Relaxed structures from a DFT study of β-Ga2O3 (C2/m) with Pb on 8.33% of the Ga sites (3.2×10²¹ cm⁻³); periodic array of neutral dopants, site beside 6 O, at the undoped r2SCAN lattice

They can include metastable forms, forms that only their symmetry keeps from distorting, and reference structures, such as a clean host or a free molecule. Many lattices were held, and may come from another functional.

A doped cell (11 Ga, 18 O and 1 Pb atoms, net moment 0.8 μB), relaxed in r2SCAN on the undoped crystal's lattice:
30
Lattice="-1.3886 0 5.6408 6.1282 4.5596 0.0024 -6.1282 4.5596 -0.0024" pbc="T T T"
O 1.907 3.04 0.289
O -4.082 4.554 0.301
O 2.046 6.085 0.304
Ga -2.194 1.574 1.008
Ga -2.194 4.506 1.008
Pb -2.185 7.599 1.318
O -0.003 7.599 1.271
O -0.298 1.48 1.413
O -0.298 4.6 1.413
Ga 0.635 3.04 1.66
Ga -5.285 4.603 1.691
Ga 0.844 6.036 1.693
O -2.569 3.04 2.184
O 3.331 4.886 2.36
O -2.797 5.753 2.357
O 1.232 3.04 3.412
O -5.006 4.542 3.474
O 1.122 6.098 3.476
Ga -2.092 3.04 3.949
Ga 4.029 4.636 4.043
Ga -2.099 6.003 4.041
O -1.175 7.599 4.098
O -1.067 1.553 4.283
O -1.067 4.526 4.283
Ga 0.824 1.526 4.584
Ga 0.824 4.553 4.584
Ga 0.755 7.599 4.603
O -3.405 3.04 5.271
O 2.687 4.667 5.291
O -3.442 5.972 5.289

A doped cell (11 Ga, 18 O and 1 Pb atoms), relaxed in r2SCAN on the undoped crystal's lattice:
30
Lattice="-1.3886 0 5.6408 6.1282 4.5596 0.0024 -6.1282 4.5596 -0.0024" pbc="T T T"
O 2.186 3.04 0.216
O -4.11 4.551 0.346
O 2.018 6.088 0.348
Ga -2.168 7.599 1.038
Ga -2.274 4.591 1.055
Ga 3.854 6.048 1.057
O -0.437 1.297 1.354
O -0.437 4.782 1.354
O -0.303 7.599 1.387
Pb 0.678 3.04 1.671
Ga -5.408 4.509 1.677
Ga 0.72 6.13 1.68
O -2.565 3.04 2.208
O 3.475 4.531 2.218
O -2.653 6.108 2.215
O -4.914 4.542 3.436
O 1.214 6.097 3.439
O 1.404 3.04 3.604
Ga -2.1 3.04 3.991
Ga 4.044 4.57 3.97
Ga -2.084 6.069 3.968
O -1.048 1.535 4.231
O -1.048 4.544 4.231
O -1.084 7.599 4.249
Ga 0.872 1.495 4.596
Ga 0.872 4.584 4.596
Ga 0.821 7.599 4.594
O -3.423 3.04 5.302
O 2.737 4.611 5.293
O -3.391 6.028 5.291
